| crystal | symmetry | case | lab value | theory | remark | result |
|---|---|---|---|---|---|---|
| NaGeSi5 | Pnma | - | - | DFT (r2SCAN) | - | rms Fermi velocity 6.33 10⁵ m/s; plasma energy along the a direction 2.82 eV; plasma frequency along the b axis 5.55 eV; ω$_{p}$,c 1.90 eV |
| lanthanum metaborate | P6$_{3}$ | - | - | DFT (r2SCAN) | - | magnetization M 0.00 μB per atom |
| PrSiS3 | P21/c, No. 14 | - | - | r²SCAN+rVV10 | - | cell volume per atom 22.6 Å3/atom |
| Dy2S3 | R-3c | - | Dy2S3 (Th3P4 type, I-43d): optical gap = 3.0 eV (approximate absorption edge, composition near Dy2S3); Dy2S3 (γ, Th3P4-defect structure, I-43d): optical gap = 3.0 eV (optical absorption edge) | hybrid DFT (HSE06) | 4f levels left out | computed minimum direct energy gap 3.67 eV; bandgap calculated with spin–orbit coupling (SOC) 3.36 eV |
| Zr3TaC4 | Cmmm | (201) surface | - | DFT (r2SCAN) | - | WF 3.53 eV |
| B$_{6}$Ba$_{6}$O$_{18}$SrZr | R$\bar{3}$ | - | - | DFT (r2SCAN) | - | computed band gap 4.69 eV |
| CaBi2 | Cmmm | - | CaBi2 (Cmcm): volume = 30.82 Å³/atom (diffraction) | r²SCAN+rVV10 | - | cell volume per atom 30.7 Å3/atom |
| CoPd2Ag | P-6m2 | - | - | DFT (r2SCAN) | - | bulk modulus B$_{0}$ 156 GPa |
| B$_{2}$MgO$_{6}$Ti | R$\bar{3}$ | - | - | r²SCAN, quasi-harmonic to first order | - | r2SCAN-calculated average linear thermal expansivity at room temperature 7.5 10⁻⁶/K; linear thermal expansivity α averaged from 300 K to 1000 K using the r2SCAN meta-GGA 9.2 10⁻⁶/K; thermodynamic Gruneisen parameter γ$_{th}$ at room temperature from the r2SCAN meta-GGA 1.17; constant-volume thermal pressure coefficient at room temperature from the r2SCAN functional 3.26 MPa/K |
| F$_{4}$InOTa | P4/mmm | - | - | HSE06, of the electrons alone, at long wavelengths | - | birefringence magnitude 0.247; refractive index n 1.675 |
| HfCu | P4/nmm | - | - | DFT (r2SCAN) | - | ρ 12.05 g/cm3; energy relative to competing phases 24 meV/atom; atomisation energy per atom 5.28 eV/atom; electronic density of states at the Fermi level N(E$_{F}$) 0.54 per eV per atom |
| AgScTe$_{2}$ | C2/m | - | - | hybrid DFT (HSE06) | - | computed minimum direct energy gap 1.33 eV; ρ 5.77 g/cm3; energy relative to competing phases -14 meV/atom |
| Al$_{3}$GaN$_{4}$ | R3m | - | - | DFT (r2SCAN) | - | magnetization M 0.00 μB per atom |
| CoMg$_{30}$O$_{32}$Ti | P4/mmm | - | - | r²SCAN+U | the magnetic order is undecided | magnetization M 0.05 μB per atom |
| MgO$_{5}$Zn$_{4}$ | I$\bar{4}$ | - | - | DFT (r2SCAN) | - | ρ 5.15 g/cm3; energy relative to competing phases 31 meV/atom; atomisation energy per atom 4.05 eV/atom |
| Bi$_{2}$Sb$_{2}$C$_{3}$H$_{6}$Te$_{5}$Cl$_{2}$ | P1 | - | - | rev-vdW-DF2 | - | ρ 5.24 g/cm3; energy relative to competing phases 25 meV/atom |
| TiVB2 | Pmma | - | - | DFT (PBEsol) | - | shear modulus 213 GPa; Young's modulus 497 GPa |
| B$_{2}$IrO$_{6}$Y | R$\bar{3}$ | - | - | DFT (r2SCAN) | - | magnetization M 0.00 μB per atom |
| Fe2MnGa | Fm-3m | - | - | OFR2 | - | cell volume per atom 11.1 Å3/atom |
| BeI$_{12}$Y$_{6}$ | Pm | - | - | DFT (r2SCAN) | the magnetic order is undecided | max. atomic moment 0.40 μB; saturation magnetization 0.07 T |
| BeS$_{2}$Zn | I$\bar{4}$2d | - | - | QSGW with the vertex | - | quasiparticle band gap from QSGW including vertex corrections 5.00 eV; minimum direct band gap from QSGW with vertex corrections 5.00 eV |
| DyNiGa4 | Cmcm | - | - | DFT (r2SCAN) | - | ΔH$_{f}$ -0.57 eV/atom |
| VB2O4 | Pbcn | - | - | r²SCAN+U | - | ρ 3.20 g/cm3; energy relative to competing phases 104 meV/atom |
| D88 Si$_{3}$Zr$_{5}$ | - | - | Young's modulus = 220 GPa | DFT (r2SCAN) | - | shear modulus 88 GPa; Young's modulus 217 GPa |
| GaSnSr | P$\bar{6}$m2 | - | - | DFT (LDA) | - | magnetization M 0.00 μB per atom |
| cobalt rhodium oxide | P2$_{1}$/m | - | - | r²SCAN+U | - | magnetization M 0.00 μB per atom |
| Al$_{28}$Fe$_{8}$Os$_{8}$Si$_{3}$ | P2 | - | - | DFT (r2SCAN) | - | ρ 7.46 g/cm3; energy relative to competing phases 72 meV/atom; atomisation energy per atom 5.00 eV/atom; electronic density of states at the Fermi level N(E$_{F}$) 0.03 per eV per atom |
| LiZnGeTaN4 | I-4 | gap: HSE06, wavelength: 589, thickness: 500 | - | DFT (r2SCAN) | - | computed E$_{P}$ at the smallest direct gap 0.72 eV |
| Cs2NaP3O9 | P213 | temperature: 300 | - | DFT (r2SCAN) | - | largest principal value of the r2SCAN BTE lattice thermal conductivity tensor at room temperature 0.39 W m⁻¹ K⁻¹; directionally averaged lattice thermal conductivity κ$_{l}$ at room temperature for a monoisotopic composition (Peierls–Boltzmann equation, r2SCAN) 0.39 W m⁻¹ K⁻¹; proportion of heat-carrying phonon scattering due to four-phonon interactions in an r2SCAN BTE calculation at room temperature 16.0 %; κ-weighted median phonon MFP (r2SCAN, BTE, 300 K) 11.3 nm; lattice thermal conductivity κ$_{a}$ at room temperature from r2SCAN BTE calculations 0.39 W m⁻¹ K⁻¹; κ$_{ph}$(300 K) parallel to b from the Peierls–Boltzmann equation at the r²SCAN level 0.39 W m⁻¹ K⁻¹ |
| SrGeO3 | Pm-3m | (210) surface | - | DFT (r2SCAN) | - | γ$_{surf}$ 1.11 J/m2 |
| CdCuO$_{6}$Pt$_{2}$ | Cmmm | - | - | r²SCAN+U | - | max. atomic moment 0.59 μB; saturation magnetization 0.00 T; energy of the lowest non-ferromagnetic order relative to the ferromagnetic state -4 meV per magnetic atom |
| CoFe$_{2}$ | P4/mmm | - | - | DFT (r2SCAN) | - | ΔH$_{f}$ -0.16 eV/atom |